WC gives 2H delafossite CuCrO2 (collinear uudd ordering) a largest local magnetic moment (spin contribution) of 2.662 μB and a ΔE relative to the FM-initialised state of -1.541 meV per Cr atom. As measured, CuCrO2 (R-3m) has an ordered moment of 2.8 μB (single crystal, for Cr, 5 K, neutron diffraction).

HSE gives Bi2 O2 Se3 Sr2 in C2/m (+1.5% (001) biaxial strain) an a of 13.80 Å, a cell length b of 4.155 Å, a c of 9.607 Å, a density of 6.280 g/cm3, an average nearest-neighbour interatomic distance of 2.454 Å and a minimum distance from Sr to its nearest neighbors of 2.485 Å.

r²SCAN predicts that Mn1 Se4 Si1 Tl2 in I-42m has a theoretical Eg of 0.91 eV.

PBEsol+D3 gives La2 O6 Sn1 Sr1 in R-3 a harmonic mean of the directional hole effective masses of 1.203 m_e.

r2SCAN0 gives C4H4O2 in P2_1 a theoretical minimum direct band gap of 6.013 eV.

HSE03 gives Hf1 Se4 Te1 in C2/m a theoretical minimum direct band gap of 0.910 eV and a harmonic mean of the directional hole effective masses of 0.186 m_e.

GGA-PBEsol gives B20 CrSi (+1.5% (111) biaxial strain) a strain energy of 6.979 meV/atom and a ⟨σ∥⟩ (tension positive) of 6.179 GPa.

rVV10 predicts that C4H5N2O3P in P2_1/c (at 3 gigapascals) has a cell volume per atom of 9.0 Å^3/atom. Experimentally, C4H5N2O3P (P21/c) at ambient pressure has a volume of 10.90 Å³/atom (293 K, diffraction).

PET-MAD-S 1.6 (machine-learned potential) predicts that ordered Nb3Al0.5In0.5 in Pm-3 (remark: without LO-TO splitting) has a maximum zone-center phonon frequency (no LO-TO splitting) of 276 cm⁻¹.

rVV10 gives Pt1 S1 Se3 Sn1 in Pm a formation enthalpy of -0.38 eV/atom.

r2SCAN+rVV10 gives Te5 V1 in Cmcm a density of 6.033 g/cm3, an average nearest-neighbour interatomic distance of 2.773 Å, an a of 3.909 Å, a cell length b of 14.37 Å, a c of 13.50 Å and an average distance from the V site to its 8 nearest neighbors of 2.846 Å.

vdW-DF3-opt2 gives Ca1 O2 Pb1 S2 Zn2 in P3m1 an electron band mass of 0.28 m_e.